Experimentally, CeZn5 (P6/mmm) has a volume of 18.06 Å³/atom (diffraction). r²SCAN+rVV10 gives CeZn5 (No. 191) a cell volume per atom of 17.1 Å3/atom.
r²SCAN predicts that BiInO4 (No. 14) has a bulk modulus K of 152 GPa.
r²SCAN predicts that AlTi15N16 (No. 229) has a ρ_calc of 5.34 g/cc, an E_hull (compound itself excluded from the hull) of 29 meV atom⁻¹, a cohesive energy of the solid of 6.60 eV per atom and a DOS at EF of 0.34 per eV per atom.
r²SCAN predicts that a neutral missing O atom (V_O) in Rb2Ti6O13 (No. 12) (oxygen chemical potential at its upper limit) has a formation energy of 5.50 eV.
HSE06 gives YAgSe2 (No. 19) a calculated smallest valence-to-conduction band separation at the same k-point of 1.99 eV.
r²SCAN+rVV10 gives příbramite (CuSbSe2) (Pnma) a cell volume per atom of 23.5 Å3/atom.
r²SCAN predicts that YInS3 (No. 19) has a calculated energy band gap of 2.20 eV.
r²SCAN predicts that the (110) surface of PbTi2SnO6 (P4mm) has an E_surf of 0.78 J/m².
r²SCAN+rVV10 predicts that La2BiN (001) (No. 129) has a work function Φ of 3.61 eV.
r²SCAN+rVV10 gives Na4CoO3 (No. 9) a formation energy per atom of -1.40 eV per atom.
r²SCAN gives In4AsP3 (Amm2) a bulk modulus K of 65 GPa.
r²SCAN predicts that YSc5Pd6 (No. 123) has a formation energy per atom of -0.90 eV per atom.
r²SCAN+rVV10 predicts that a neutral missing Sn atom (V_Sn) in RbAgSn3 (No. 107) (tin chemical potential at its upper limit) has a formation energy of 0.82 eV.
r²SCAN predicts that Ni7AlS16 (R-3) (remark: the magnetic order is undecided) has a net spin moment of 0.08 μB per atom.
r²SCAN predicts that ScIr6Si4 (No. 187) has a formation energy per atom of -0.86 eV per atom.
r²SCAN+rVV10 gives calcite-type ZnCO3 a net spin moment of 0.00 μB per atom.
DD-RSH-CAM with spin-orbit coupling gives In2TeSe4 (No. 87) a calculated DD-RSH-CAM minimum direct gap minus fundamental gap of 0.15 eV.
r²SCAN+rVV10 gives Li3Ba2NbN4 (No. 15) a cell volume per atom of 15.2 Å3/atom.
r²SCAN+rVV10 predicts that ZrCoSi (Pnma) (remark: the magnetic order is undecided) has a net spin moment of 0.27 μB per atom.
r²SCAN+rVV10 predicts that Ti3N (No. 167) has a shear modulus μ of 89 GPa and a tensile modulus of 228 GPa.
r²SCAN predicts that Ba2GaN (No. 63) has a net spin moment of 0.00 μB per atom.
r²SCAN gives Bi6NpO12 (No. 148) (remark: the magnetic order is undecided) a net spin moment of 0.05 μB per atom.
HSE06 gives YAlO3 (No. 185) a calculated energy band gap of 5.69 eV.
r²SCAN, against HSE06's band edges predicts that interstitial Al in ZrO2 (Pca21) has a position of the defect's donor level below E_CBM of 0.85 eV, an acceptor ionization energy ΔEA from the valence band edge of 4.70 eV and a trap depth of the deepest defect level, relative to the nearest band edge of 1.12 eV.